r2SCAN+SOC predicts that La substituting for Mo in MoN (P3m1) (1 in 18) has a substitution energy of 0.77 eV. hybrid DFT (HSE06) gives the (11-20) surface of trigonal AgMnSe2 (P-3m1) (7.5 Å thick film) a work function of 5.54 eV. DFT (r2SCAN) predicts that a neutral Br vacancy (3-fold site) in Rb2PoBr6 (I4/m) (36-atom cell) has a net spin moment of the cell of 1 μB and a largest spin moment on one atom of 0.375 μB. DFT (PBEsol) predicts that monoclinic Sc5SiS5 (C2/m) has a bulk modulus of 84 GPa. DFT (r2SCAN) gives Cr_Mn in rhombohedral Mn2Pd4SnSb (R-3m) (substituted fraction x = 1/8) a density of states within about 0.4 eV of the Fermi level of 0.398 states/eV per atom, a spin polarisation near the Fermi level of -2.52 %, a net spin moment of the cell of 35.13 μB and a largest spin moment on one atom of 4.322 μB. BEEF-vdW predicts that triclinic ordered PtSe1.5Te0.5 (P1) has a computed band gap of 0.00 eV. DFT (PBEsol) gives orthorhombic HfIrAl2 (Cmcm) a density of states within about 0.2 eV of the Fermi level of 0.449 states/eV per atom, a shear modulus (Hill average) of 66.14 GPa, a Young's modulus (Hill average) of 173.9 GPa, a Poisson's ratio (Hill average) of 0.315, a longitudinal speed of sound in a polycrystal of 4.798 km/s and a transverse speed of sound in a polycrystal of 2.495 km/s. hybrid DFT (HSE06) predicts that Hg_Al in hexagonal Nb4AlC2P (P-6m2) (substituted fraction x = 1/4) has a substitution energy of 0.71 eV. DFT (PBEsol) gives L12 ZrAl3 (Pm-3m) a density of states within about 0.2 eV of the Fermi level of 0.460 states/eV per atom and a mean Fermi velocity of 7.105 10⁵ m/s. DFT (r2SCAN) predicts that Co2VSiGe (Cmcm) has a magnetic moment of 0.58 μB per atom. r2SCAN+D3(BJ) gives BiPTe3 (C2/m) a mean distance from Bi to its 6 nearest neighbours of 3.125 Å. DFT (r2SCAN) gives tetragonal Mn4Al3GaGe4 (I4mm) a density of states within about 0.4 eV of the Fermi level of 0.360 states/eV per atom, a spin polarisation near the Fermi level of 31.72 %, a shear modulus (Hill average) of 71.52 GPa, a Young's modulus (Hill average) of 174.8 GPa, a largest spin moment on one atom of 2.630 μB and an energy of mixing from MnGaGe and MnAlGe in the P4/nmm structure of 4.469 meV/atom. DFT (r2SCAN) gives Pb_Al in cryolite (Na3AlF6) (substituted fraction x = 1/4) (remark: doubtful: two programs disagree under PBEsol) a substitution energy of 8.11 eV. r2SCAN+rVV10 gives monoclinic FePt3Ga (C2/c) a density of states within about 0.2 eV of the Fermi level of 0.409 states/eV per atom, a spin polarisation near the Fermi level of -24.71 % and a largest spin moment on one atom of 3.413 μB. DFT (PBEsol) gives hexagonal Li2S (P63/mmc) a volume of 15.6 Å³ per atom. As measured, Li2S (Fm-3m) has a volume of 15.62 Å³/atom (diffraction). DFT (PBEsol) predicts that Na2Li2V4Se5S3 (Cm) has a bulk modulus of 74 GPa. r2SCAN+SOC gives the (110) surface of tetragonal HfZrBi (I4mm) (5.3 Å thick film) (remark: doubtful) a density of states within about 0.2 eV of the Fermi level of 0.942 states/eV per atom. HSE06+D3 predicts that a two-dimensional structure of monoclinic SnSSe (C2/m) (number of layers: 2) has an ionization energy of 6.71 eV. OFR2 predicts that cubic CaYIr4 (F-43m) has a density of states within about 0.4 eV of the Fermi level of 0.795 states/eV per atom. hybrid DFT (HSE06) predicts that the (010) surface of monoclinic MoAs2 (C2/m) (6.6 Å thick film) has a work function of 4.61 eV. r2SCAN+D3(BJ)-ATM predicts that Se_Cl (1-fold site) in tetragonal K4Ru2OCl10 (I4/mmm) (substituted fraction x = 1/20) (remark: doubtful: it includes the strain energy of another functional's geometry) has a substitution energy of 2.15 eV. optB88-vdW gives a sheet of Sn4PtS5Se5 (Cm) (1 layer) a computed band gap of 1.03 eV. HSE06+D3(BJ) predicts that neutral V_Hf in triclinic HfI4 (P-1) (cell size N_atoms = 30) has a computed widest gap near the Fermi level of 1.147 eV and a computed gap between filled and empty levels of 1.147 eV. DFT (PBEsol) gives monoclinic Cs2TeO2F4 (C2/m) a lowest optical phonon at the zone centre (negative if imaginary) of 48.02 cm⁻¹. DFT (r2SCAN) gives orthorhombic V2MoMn (Pmma) a volume of 13.0 Å³ per atom. hybrid DFT (HSE06) gives Ni_Zn in wurtzite ZnS (P63mc) (substituted fraction x = 1/18) a net spin moment of the cell of 2 μB and a largest spin moment on one atom of 1.550 μB. DFT (LDA) gives monoclinic ordered HfSe0.5Te1.5 (Pm) (remark: doubtful: it includes the strain energy of another functional's geometry) a formation energy of -0.92 eV per atom. r2SCAN+SOC predicts that neutral W_Nb (site 1 of 5) in tetragonal Nb14WZn (P4/mmm) (cell size N_atoms = 32) has a density of states within about 0.4 eV of the Fermi level of 1.017 states/eV per atom. r2SCAN+SOC gives Ag substituting for Pt (site 1 of 5) in NbPt12Zn3 (P4/mmm) (1 in 24) a density of states within about 0.4 eV of the Fermi level of 0.618 states/eV per atom. hybrid DFT (HSE06) gives Ti_Zr in monoclinic LaZrTe3 (C2/m) (substituted fraction x = 1/6) a net spin moment of the cell of 1.062 μB and a largest spin moment on one atom of 1.290 μB. SevenNet-l3i5 (machine-learned potential) gives Hg substituting for Tl (site 1 of 4) in Tl4SiS4 (Cc) (1 in 16) a substitution energy of 0.90 eV. optB88-vdW predicts that Bi_Sn (site 2 of 4) in orthorhombic SnGe2 (Pmm2) (substituted fraction x = 1/8) has a density of states within about 0.4 eV of the Fermi level of 0.182 states/eV per atom.